DFT results

* TiTa2W3 [P4/mmm]: r2SCAN average Bader volume per Ti atom 10.0 Å^3, average Bader volume per Ta atom 14.7 Å^3, average Bader volume per W atom 19.9 Å^3
* LaCu10Ag [Pmmm]: r2SCAN La 5d contribution to N(EF) in states per eV per La atom 0.76, La 4f contribution to N(EF) in states per eV per La atom 0.072, Cu 3d contribution to N(EF) in states per eV per Cu atom 0.082, Ag 4d contribution to N(EF) in states per eV per Ag atom 0.023
* RbCu2MnCl8 [P-1]: r²SCAN+U+rVV10 shifted to the HSE06 gap refractive index n at 29° from [100] (λ = 589 nm) 1.86, real part of the refractive index at 589 nm with the electric field 21° off the b axis 2.18, index of refraction at 589 nm for light polarized 55° from the c-axis 2.36
* Cs7O2Br3 [I4/mmm]: r²SCAN+rVV10 shifted to the HSE06 gap computed absorption onset relative to the band gap 1.41 eV, direct absorption edge (α = 10 μm⁻¹) 5.62 eV, direct contribution to the absorption coefficient at 589 nm 0.15 per μm, theoretical maximum power conversion efficiency of a 0.5 μm thick solar cell from direct absorption 7.5 %
* YCu3Te3 [R-3]: r2SCAN elastic stiffness constant C11 95.7 GPa, elastic stiffness constant C12 33.1 GPa, elastic stiffness constant C13 29.4 GPa, elastic stiffness constant C33 90.6 GPa, elastic stiffness constant C44 5.1 GPa, elastic stiffness constant C14 1.0 GPa
* PaHBrCl [R3m]: r²SCAN+rVV10 magnetic polarization J 0.26 T, spin polarization at EF 100 %
* Pb2MnUO6 [C2/m]: r²SCAN+U shifted to the HSE06 gap computed absorption onset relative to the band gap 0.72 eV, direct absorption edge (α = 10 μm⁻¹) 3.26 eV, direct contribution to the absorption coefficient at 589 nm 0.00 per μm, theoretical maximum power conversion efficiency of a 0.5 μm thick solar cell from direct absorption 7.9 %
* Pb2LaSbO6 [R-3]: r2SCAN principal EFG component Vzz at the Pb site -14.4 ×10²¹ V/m², electric field gradient asymmetry η at the lead nucleus 0.00, principal EFG component Vzz at the La site 18.7 ×10²¹ V/m², electric field gradient asymmetry η at the lanthanum nucleus 0.00, absolute value of the nuclear quadrupole coupling constant of lanthanum 93.0 MHz, highest zero-field quadrupole resonance frequency of the La nuclei 19.9 MHz
* Rb2U3Po6 [C2/m]: r²SCAN+rVV10 magnetic polarization J 0.20 T, spin polarization at EF 100 %
* Mg2Rh5InB2 [P4/mbm]: r2SCAN avg. Im ε_inter for λ from 800 to 2500 nm 31
* ordered Li2Cd0.5Zn0.5Sn [P-4m2]: r2SCAN total DOS at the Fermi energy calculated with SOC 0.02 per eV per atom
* Tl2VBr2Cl4 [Immm]: HSE06 computed minimum vertical gap between the valence and conduction bands 1.89 eV, computed band gap with SOC 1.61 eV
* Ca2Pd4Ge3Bi [P-4m2]: r2SCAN average Bader volume per Ca atom 14.5 Å^3, average Bader volume per Pd atom 22.3 Å^3, average Bader volume per Ge atom 19.5 Å^3, average Bader volume per Bi atom 25.6 Å^3
* Y4CuSe2S [P2/m]: r2SCAN plasma energy 2.82 eV, rms Fermi velocity ⟨v_F²⟩^(1/2) 3.31 ×10⁵ m/s, ρ0 × λ 23.3 ×10⁻¹⁶ Ω m², min. plasma freq. 2.50 eV, maximum plasma frequency 3.04 eV, figure of merit ρλ along the optimal transport axis 19.8 ×10⁻¹⁶ Ω m²
* Li4ReO5 [P-1]: r2SCAN conduction-band density-of-states effective mass 2.7 m_0, effective density of states at the conduction band edge at 300 K 1.1e+20 per cm³, splitting between the lowest CB and the next like-spin CB 0.14 eV, absolute energy difference between the majority- and minority-spin conduction band edges 0.34 eV, mh* 13 m_0, hole DOS mass mdh 8.9 m_0
* Ga3Am(BO3)4 [C2]: r²SCAN shifted to the HSE06 gap direct absorption edge (α = 1 μm⁻¹) 3.60 eV, computed absorption onset relative to the band gap 0.06 eV, direct absorption edge (α = 10 μm⁻¹) 7.66 eV, direct contribution to the absorption coefficient at 589 nm 0.00 per μm, theoretical maximum power conversion efficiency of a 0.5 μm thick solar cell from direct absorption 0.6 %
* RaMn2Sb2 [I4/mmm]: r²SCAN+rVV10 shortest Mn–Sb distance 2.74 Å, shortest Ra–Sb distance 3.73 Å
* BaYSi4N7 [P63mc]: HSE06 computed minimum vertical gap between the valence and conduction bands 4.37 eV, computed band gap with SOC 4.20 eV [experiment: optical gap = 4.9 eV (for creating an exciton, at an unstated temperature, by diffuse reflectance)]
* Ba6Bi2PN [P21/c]: r²SCAN+rVV10 elastic stiffness constant C11 45.8 GPa, elastic stiffness constant C12 27.8 GPa, elastic stiffness constant C13 25.9 GPa, elastic stiffness constant C22 47.5 GPa, elastic stiffness constant C23 20.2 GPa, elastic stiffness constant C33 59.6 GPa
* Y3RhAu2In3 [P-62m]: r2SCAN 4d-projected electron count per Y site in the occupied bands 2.1, centroid of the occupied Y 4d PDOS (EF = 0) -2.38 eV, 4d-projected electron count per Rh site in the occupied bands 8.5, centroid of the occupied Rh 4d PDOS (EF = 0) -2.12 eV, 5d-projected electron count per Au site in the occupied bands 9.5, centroid of the occupied Au 5d PDOS (EF = 0) -5.15 eV
* CaMgGe [P-62m]: r2SCAN average volume per atom 23.0 Å^3/atom
* Mn2NbO3(PO4) [Cm]: r²SCAN+U 2p-projected electron count per O site in the occupied bands 5.0, occupied O 2p band center relative to the valence band maximum -3.94 eV
* Na4CeTb3S8 [R-3m]: r²SCAN shifted to the HSE06 gap real part of the refractive index at 589 nm with the electric field perpendicular to c 2.16, RI at 589 nm (along c) 2.04
* Cu2NiSbS4 [I-42m]: r2SCAN magnetic moment per atom 0.00 μB/atom